DFT results

Task: estimate the PBEsol result for SnC2Si2 in No. 8.
Answer: atomic volume 14 Å³ per atom

Q: What does PBEsol give for the (110) CoMoSi surface in No. 216 (film thickness 5.9 Å) (remark: doubtful: it includes the strain energy of another functional's geometry)?
A: The surface energy is 2.3 J/m^2.

Q: What does PBE give for Pb12Ca3Sr in No. 229?
A: The enthalpy of formation is -0.3 eV atom⁻¹.

Q: What does PBEsol give for vanadium(IV) oxide(B) in No. 12 (remark: doubtful: it includes the strain energy of another functional's geometry)?
A: The enthalpy of formation is -2.5 eV atom⁻¹.
Experiment gives V2O4 (lenoblite) a formation enthalpy of -1435 kJ/mol, or -2.479 eV/atom (298 K).

Task: estimate the PBE+D3(BJ) result for a nanosheet of beta-gallium monosulfide in No. 194 (3-layer slab).
Answer: electron affinity 4.0 eV

Task: estimate the PBE result for the (110) surface of rock-salt SrTe in Fm-3m (7.0 Å film).
Answer: calculated band-gap energy 1.0 eV
Experiment gives bulk SrTe (Fm-3m) a smallest direct gap of 3.6 eV (optical spectroscopy).

Q: What does SCAN give for a sheet of 2H-WTe2 in P63/mmc (2 layers) (remark: doubtful)?
A: The electron effective mass m* is 0.44 mₑ.

Task: estimate the HSE06@PBE result for a neutral S antisite on the Se site in PtSnS2Se2 in No. 10 (24-atom supercell).
Answer: calculated largest spacing between adjacent energy levels near the Fermi level 0.862 eV and calculated gap between the highest occupied and lowest unoccupied levels 0.862 eV